crystal  symmetry  system  method  remark  result  observed
rhombohedral Sc4Al3N7  #166  -  PBEsol  -  electron band mass 0.32 m_0  -
orthorhombic SbSBr (antimony sulfobromide)  #62  (001) in-plane biaxial strain of +2.25%  PBE+D3(BJ)  -  softest optical mode frequency at q = 0 (negative if unstable) 23.70 cm⁻¹; ε_∞ (isotropic average) 8.532; orientationally averaged refractive index in the long-wavelength limit 2.921  -
rhombohedral BTO  -  at 15 GPa  PET-OMAD-S (machine-learned potential)  -  atomic volume 12 Å3/atom  BaTiO3 (R3m) at ambient pressure: volume 12.84 Å³/atom (diffraction)
cubic Lu2Hf2O7 (lutetium hafnate)  #227  keeping the Lu2Ti2O7 lattice  PW91  -  calculated lowest direct bandgap 2.064 eV  -
monoclinic Al2GeSiO7  #8  -  r²SCAN  -  atomic volume 10 Å3/atom  -
orthorhombic PdRuOs4  #67  -  PBE  doubtful  net spin moment 0.2 μB per atom  -
cubic NaBaTiBiO6  #216  -  PBEsol  -  atomic volume 13 Å3/atom  -
tetragonal Fe4Ti2Mn2Ge7  #139  -  PBE  -  maximum local spin moment 3.240 Bohr magnetons  -
NaTl-type LiCd  -  -  PBE  -  atomic volume 19 Å3/atom  -
α-cobalt  #194  -  MACE-MPA-0 (machine-learned potential)  -  elastic stiffness c44 78.39 GPa; polycrystalline Poisson's ratio ν (Hill average) 0.300; polycrystalline longitudinal elastic wave velocity v_l 6.006 km s⁻¹; v_t (polycrystal) 3.210 km s⁻¹; Debye temperature (elastic) 481.9 K  C44 78.3 GPa (hexagonal, single crystal, 293 K), Poisson's ratio 0.3, longitudinal speed of sound 5.88 km/s (293 K), transverse speed of sound 3000 m/s, or 3 km/s, Debye temperature 445 K (calorimetric, low-temperature limit)
L10 PtZn  P4/mmm  at 3 GPa  PBE+SOC  -  density of states within about 0.2 eV of the Fermi energy 0.226 states/eV per atom; average Fermi velocity 10.74 10⁵ m/s  -
trigonal In5GaN4As2  #157  -  SevenNet-0 (machine-learned potential)  without LO-TO splitting  highest phonon wavenumber at q = 0 (without LO–TO splitting) 439 cm⁻¹  -